Calculated properties

At the r2SCAN level, trigonal Sc3Hf2N4 (scandium hafnium nitride) (space group P-3m1) shows an energy width of the hyperbolic regime of 0.00 eV, a chroma √(a*² + b*²) of 26, a L* value of 80, an a* (CIE 1976 L*a*b*) of 1, a colour coordinate b* of 26 and a lowest plasma energy ħω_p over all polarisations of 2.28 eV. According to r2SCAN, half-Heusler TiNiSb has a calculated density of 7.31 g/cc, an E_compound − E_competing phases of 53 meV per atom, a cohesion energy of 4.50 eV/atom and an electronic density of states at the Fermi level N(E_F) of 0.73 per eV per atom. At the r2SCAN level, BaY2O4 (space group Pnma) shows a κ_L along a at room temperature (BTE, r2SCAN) of 3.97 W/mK, a κ_L along b at room temperature (r2SCAN, phonon BTE) of 8.62 W/mK, a κ_ph ∥ c (300 K, BTE, r2SCAN) of 3.38 W/mK, a Λ_50 at room temperature (phonon BTE, r2SCAN) of 31.2 nm, a mean κ_lat at room temperature with no phonon–isotope scattering (r2SCAN phonon BTE) of 5.34 W/mK and a four-phonon scattering fraction for heat-carrying modes at room temperature from the Boltzmann transport equation with r2SCAN of 5.0 %. When it is measured, the thermal conductivity is 3.1 W/(m K) (orthorhombic, 298 K) and the thermal conductivity is 3.9 W/(m K) (polycrystal, 88% dense, 298 K, laser flash with Neumann-Kopp heat capacity). At the r2SCAN level, hexagonal Ca2Pt6Si (calcium platinum silicide) (space group P63/mmc) shows an atomic volume of 18 Å^3/atom.